Compound, Symmetry, Case, expt., Functional, Result
Sr2HfS4, Pbca, -, -, r2SCAN+rVV10, volumetric mass density 4.46 g cm⁻³; energy relative to competing phases 61 meV/atom; cohesive energy of the solid 5.44 eV per atom
Sc3Ni3Al, No. 63, -, -, r²SCAN, V/N 16.2 Å³ per atom
cubic SrCl2, -, -, "cohesive energy = 4.23 eV per atom (heats of formation), formation enthalpy = -828.4 kJ/mol (298 K)", the RPA on formation and cohesion (on r2SCAN's orbitals), E_coh (RPA) 4.14 eV per atom; RPA energy of formation ΔE_f -2.85 eV per atom
Al4SiC4, P63mc, -, density = 3.03 g/cm³ (hexagonal), r2SCAN+rVV10, volumetric mass density 3.04 g cm⁻³; energy relative to competing phases 51 meV/atom; cohesive energy of the solid 5.82 eV per atom
NaSbI4, No. 12, -, -, r2SCAN+rVV10, modulus of elasticity in shear 7 GPa; tensile modulus 18 GPa
BaGa2GeSe6, No. 1, "gap: HSE06, wavelength: 589, thickness: 500", -, "r2SCAN with independent particles and HSE06's gap, where absorption reaches 1 per μm", threshold energy hν for an absorption coefficient of 1 per micron 2.97 eV
SbAs3Te6(001) surface, No. 11, -, -, r2SCAN+rVV10, surface energy per unit area 0.21 J m⁻²
Ge2VO6, No. 15, -, -, DFT (HSE06), HSE06 starting-point band gap for G0W0 2.85 eV
LaNiIrO6, No. 149, -, -, r²SCAN, volumetric mass density 7.05 g cm⁻³; energy relative to competing phases 32 meV/atom; cohesive energy of the solid 5.33 eV per atom
Ta2VC2, R-3m, -, -, r²SCAN, volumetric mass density 12.21 g cm⁻³; energy relative to competing phases 66 meV/atom; cohesive energy of the solid 7.79 eV per atom; total DOS at the Fermi energy 0.32 per eV per atom
Rb2Au5In3, No. 72, -, -, r²SCAN, formation energy -0.31 eV per atom
HfNb2C2, Immm, -, -, "PBEsol+DMFT at 600 K with a fixed double counting, paramagnetic", DMFT gap in the paramagnetic phase 0.0 eV; m*/m_DFT from DMFT 1.06; Sommerfeld constant per formula unit calculated within DMFT 3.5 mJ/(mol K²); largest single-axis instantaneous local moment from dynamical mean-field theory 1.68 μB; largest dynamically screened local magnetic moment along a single axis in the paramagnetic phase (DMFT) 0.08 μB
AlTeI, No. 14, -, -, r²SCAN, formation energy -0.68 eV per atom
TaCu2(21-30) surface, No. 191, -, -, r²SCAN, electron work function 5.15 eV
HfAu4, No. 87, -, -, r²SCAN, calculated electronic band gap 0.00 eV
BaMn2O4, No. 11, -, -, r2SCAN+U, formation energy -2.38 eV per atom
CsHgTe, Immm, -, -, r2SCAN+rVV10, calculated E_g (direct) 0.73 eV
P2TeS2, No. 12, -, -, r2SCAN+rVV10, formation energy 0.02 eV per atom
Mg5P8, No. 12, -, -, HSE06, calculated electronic band gap 1.16 eV
Gd3TcO7, No. 38, -, -, r²SCAN, formation energy -3.10 eV per atom
FeGaSn, No. 70, -, -, r²SCAN, bulk modulus B 71 GPa
Al5Sb3Te3, No. 25, -, -, r2SCAN+rVV10, bulk modulus B 41 GPa
SmCrTeO6, No. 163, -, -, PBE0, formation energy -2.23 eV per atom
MoRu7, P-6m2, (10-10) surface, -, r²SCAN, surface energy per unit area 2.99 J m⁻²
Y4Co, No. 43, -, -, "r2SCAN+DMFT at 600 K with a fixed double counting, paramagnetic", DMFT gap in the paramagnetic phase 0.0 eV; m*/m_DFT from DMFT 1.02; Sommerfeld constant per formula unit calculated within DMFT 15.7 mJ/(mol K²); largest single-axis instantaneous local moment from dynamical mean-field theory 1.34 μB; largest dynamically screened local magnetic moment along a single axis in the paramagnetic phase (DMFT) 0.05 μB
KMgP, No. 194, -, -, r²SCAN, net spin moment 0.00 μB/atom
CaFe4B4(100) surface, No. 86, -, -, r²SCAN, surface energy per unit area 2.00 J m⁻²
RbScO2, No. 194, -, -, r²SCAN, bulk modulus B 106 GPa
MnPd6Bi, No. 123, -, -, r²SCAN, modulus of elasticity in shear 45 GPa; tensile modulus 124 GPa
Ba2Mg3H10, No. 12, -, -, r²SCAN, bulk modulus B 41 GPa
TiTa2C2, No. 15, -, -, r²SCAN, V/N 12.7 Å³ per atom
KLi2BO3, Pnma, -, volume = 11.82 Å³/atom (diffraction), r²SCAN, V/N 11.6 Å³ per atom